- TiNbWC3 (P3m1): SCAN (remark: doubtful: it includes the strain energy of another functional's geometry) enthalpy of formation -0.50 eV/atom
- L10 PtFe: optB86b-vdW (remark: not the ground state; doubtful: the run may have ended in a false, metastable or unconverged electronic or spin state) average volume per atom 13.6 Å^3/atom [observed: volume 13.70 Å³/atom (diffraction)]
- 2H-silver gallate: PBE+D3(BJ) computed min. direct gap 1.752 eV [observed: AgGaO2 (β, cristobalite structure, Pna21): band gap 2.18 eV]
- MnFeNi₆ (Fm3̄m, cubic): GGA-PBEsol enthalpy of formation -0.09 eV/atom
- digold trisulfide (Fdd2, orthorhombic): GGA-PBE average volume per atom 21.4 Å^3/atom
- ordered Sn₀.₁₂₅Si₀.₈₇₅C (P3m1, trigonal), -0.8% biaxial strain parallel to (0001): r²SCAN out-of-plane strain normal to (0001) 0.161 %
- PtNi₃ (P2/m, monoclinic): GGA-PBE N(E) within ~0.2 eV of E_F 1.376 states/eV per atom, Fermi velocity averaged over the Fermi surface 2.733 10⁵ m/s, spin polarisation of the electronic states near the Fermi level -57.21 %, maximum atom-resolved spin moment 0.709 μ_B
- Ba₂SrO₃ (P3̄m1, trigonal): GGA-PBE computed min. direct gap 2.426 eV
- TlInClBr (P4mm, tetragonal): DFT-LDA enthalpy of formation -0.97 eV/atom
- rutile-type CaBr2 (P42/mnm), +1% uniaxial strain along [110]: MACE-MPA-0 (machine-learned potential) strain energy per atom 0.419 meV per atom, uniaxial tensile stress (negative in compression) 0.386 GPa
- ScSn₂BiO₆ (Imm2, orthorhombic): GGA-PBE conduction-band effective mass 0.64 m_0
- FePdB₂ (Amm2, orthorhombic), +1.2% biaxial strain parallel to (001): PET-OMat-S (machine-learned potential) average volume per atom 9.4 Å^3/atom
- SnSi7 (P3m1): rev-vdW-DF2 (remark: doubtful: it includes the strain energy of another functional's geometry) enthalpy of formation 0.11 eV/atom
- LaScCr₂O₆ (R3, rhombohedral), under 5 GPa: SevenNet-l3i5+D3(BJ) (machine-learned potential) average volume per atom 11.2 Å^3/atom
- Mo₂S₂SeTe (P3m1, trigonal): MACE-MPA-0 (machine-learned potential) (remark: doubtful: it includes the strain energy of another functional's geometry) enthalpy of formation -0.61 eV/atom
- tripotassium antimonide (P6₃/mmc, hexagonal): DFT-LDA average volume per atom 38.8 Å^3/atom [observed: volume 42.02 Å³/atom (diffraction)]
- Sn3MgO4 (Amm2): PBE+D3(BJ) D_calc 5.328 g/cm³, nearest-neighbor distance averaged over all atoms 2.111 Å, lattice constant a 3.906 Å, unit-cell parameter b 7.546 Å, cell length c 9.398 Å, average distance from the Mg site to its 4 nearest neighbors 2.008 Å
- delafossite PdCoO₂ (R3̄m, rhombohedral), -1.5% [11̄00] uniaxial strain: GGA-PBEsol Fermi velocity averaged over the Fermi surface 5.215 10⁵ m/s, strain energy per atom 1.883 meV per atom, uniaxial tensile stress (negative in compression) -3.837 GPa
- α-quartz silicon(IV) oxide (P3₁21, trigonal): vdW-DF-cx (remark: doubtful) reciprocal of the direction-averaged inverse hole effective mass 3.443 m_0
- KYCuO₃ (Imm2, orthorhombic): GGA-PBEsol D_calc 5.051 g/cm³, nearest-neighbor distance averaged over all atoms 2.049 Å, lattice constant a 3.371 Å, unit-cell parameter b 3.904 Å, cell length c 11.97 Å, Y-site bond distance averaged over the first neighbor shell 2.110 Å
- HfZr2NbN4 (Cmmm), +1.5% biaxial strain in the (001) plane: GGA-PBEsol lattice constant a 6.462 Å, unit-cell parameter b 9.128 Å, cell length c 3.142 Å, D_calc 9.137 g/cm³, nearest-neighbor distance averaged over all atoms 2.245 Å, shortest Nb nearest-neighbour distance 2.281 Å
- Hf3TiSe8 (Pmm2): GGA-PBE (remark: without LO-TO splitting) highest-frequency Γ mode without LO–TO splitting 300 1/cm
- CsRbSr₂I₆ (P4/mmm, tetragonal), under 2 GPa: GGA-PBEsol (remark: doubtful) reciprocal of the direction-averaged inverse hole effective mass 1.052 m_0
- NdBC (I4mm, tetragonal): GGA-PBEsol enthalpy of formation 0.21 eV/atom